DFT results

compound	symmetry	system	method	remark	result	experiment
cubic NbO6Pb2Y	Fm-3m	-	DFT-PBE	-	electron band mass 0.28 m_0	-
HfZrSe4	-	sheet, +3% uniaxial strain along a shortest lattice vector	DFT-PBEsol	-	theoretical Eg (direct) 0.375 eV	-
spinel nickel orthogermanate	-	-0.75% isotropic strain within the (001) plane	DFT-r2SCAN	-	magnetization M 0.57 μB/atom	-
cubic ordered Sn0.25Si0.75C	P-43m	under 8 GPa	DFT-r2SCAN	-	volume per atom 11.2 A^3/atom	-
monoclinic Al2Ga6NP7	Pm	-	PBE+D3(BJ)	doubtful: it includes the strain energy of another functional's geometry	formation energy per atom -0.43 eV/atom	-
monoclinic Hf2Ni2Si3Ta	Cm	-1.6% isotropic strain within the (001) plane	SevenNet-0 (machine-learned potential)	-	volume per atom 14.6 A^3/atom	-
hexagonal C2NbSb	P6_3mc	under 1 GPa	DFT (LDA)	-	theoretical energy band gap 0.31 eV	-
cubic BMn3W3	Fd-3m	-	DFT-PBE	-	volume per atom 12.6 A^3/atom	-
tetragonal BaCaO6Ru2	P4/mmm	-	DFT-PBEsol	-	magnetization M 0.35 μB/atom	-
orthorhombic B2C5Fe2Lu5	Cmmm	-	DFT-PBE	-	magnetization M 0.00 μB/atom	-
orthorhombic Al2CoFe	Pmc2_1	-	SevenNet-0 (machine-learned potential)	without LO-TO splitting	highest phonon wavenumber at q = 0 (without LO–TO splitting) 398 cm⁻¹	-
rhombohedral AlGaO3	R3m	at the lattice parameters of InAlO3	MACE-MPA-0 (machine-learned potential)	without LO-TO splitting	highest phonon wavenumber at q = 0 (without LO–TO splitting) 537 cm⁻¹	-
orthorhombic F4K2OTe	Cmcm	under 1.5 GPa	DFT-r2SCAN	-	unit-cell parameter a 6.174 Å; b 12.99 Å; length of lattice vector c 6.550 Å; ρ 3.764 g cm⁻³; mean nearest-neighbor separation 2.158 Å; shortest Te–neighbor distance in the first coordination shell 1.792 Å	F4K2OTe (Cmcm): a = 6.3, b = 13.989, c = 6.517 Å (diffraction, on the paper's own axes)
tetragonal GeNbO4	I-4m2	-	DFT-PBE	-	DOS near EF (about ±0.2 eV) 0.388 states/eV per atom	-
trigonal AgIn	P3m1	-	SCAN	doubtful	DOS near EF (about ±0.2 eV) 0.298 states/eV per atom	-
orthorhombic CGe7Si8	Amm2	-	DFT-PBE	-	DOS near EF (about ±0.4 eV) 0.061 states/eV per atom	-
orthorhombic AuH4K3O4	Imm2	-	HSE06@PBE	-	theoretical Eg (direct) 1.486 eV	-
tetragonal As2HfMg	I-42d	-	PET-OMat-S (machine-learned potential)	-	lowest optical-branch frequency at the BZ center (negative for an imaginary mode) 64.46 cm⁻¹	-
rhombohedral BiSbSe2Te	R3m	-	DFT-HSE06	doubtful: the step to a band edge, which was taken from another method's bands, may not hold here	theoretical energy band gap 0.18 eV	BiSbSe2Te (alloy, R-3m): band gap = 0.16 eV (300 K, onset of infrared transmittance)
tetragonal perovskite lead(II) titanate	-	biaxially strained by -1.5% in the (110) plane, cell otherwise fixed	DFT-PBEsol	-	ε(0) 85.8	unstrained PbTiO3 (P4mm): static permittivity = 190 (298 K)
Co2NiCu	Pmm2	-3.6% biaxial strain in the (001) plane, other dimensions held	EAM (force field)	-	strain energy per atom 37.90 meV per atom; direction-averaged in-plane stress σip (positive for tension) -16.24 GPa	-
tetragonal La2Sb	I4/mmm	-	DFT-HSE06	-	theoretical energy band gap 0.00 eV	band gap = 0 eV (a metal, no gap)
trigonal HgInPt	P3m1	33% unlike-species pairs, P3m1 ordering	DFT-PBEsol	-	DOS near EF (about ±0.4 eV) 0.385 states/eV per atom; relative energy vs. the P3m1 ordering with 67% heteroatomic pairs -7.013 meV per atom	-
tetragonal CaO6Ru2Sr	I-42m	-	SevenNet-l3i5 (machine-learned potential)	-	lowest optical-branch frequency at the BZ center (negative for an imaginary mode) -121.4 cm⁻¹	-
GaAlB2N4	P3m1	-	r²SCAN+rVV10	-	DOS near EF (about ±0.4 eV) 0.261 states/eV per atom	-
orthorhombic SbSCl (antimony sulfochloride)	Pnma	-	rev-vdW-DF2	-	theoretical energy band gap 1.53 eV	-
Hg3S2Se	I-4m2	on the lattice of Cd3S2Se	DFT-PBEsol	doubtful	shear modulus (VRH average) 12.49 GPa; VRH-averaged elastic modulus E 35.20 GPa; elastic tensor component C11 88.43 GPa; elastic tensor component C12 45.57 GPa; elastic tensor component C13 59.88 GPa; elastic tensor component C33 73.11 GPa	-
Ge4S3Se5	C2	-	optB88-vdW	-	volume per atom 26.4 A^3/atom	-
MoSn2Se6	R-3	-	rev-vdW-DF2	-	ρ 6.099 g cm⁻³; mean nearest-neighbor separation 2.599 Å; unit-cell parameter a 6.752 Å; length of lattice vector c 16.70 Å; ⟨d⟩ from the Se site to its 3 NNs 2.707 Å	-
Zr3SnS8	-	sheet	vdW-DF-C09	-	DOS near EF (about ±0.2 eV) 0.068 states/eV per atom; in-plane ⟨Y2D⟩ 64.63 N/m	-
Zr2Al3C4	P63/mmc	+1% uniaxial strain along [11-20]	MACE-MPA-0 (machine-learned potential)	-	strain energy per atom 1.255 meV per atom; uniaxial stress σ (positive in tension) 3.287 GPa	-
tetragonal Ba3O9Ti2Zr	P4/mmm	-	DFT-PBEsol	-	volume per atom 13.3 A^3/atom	-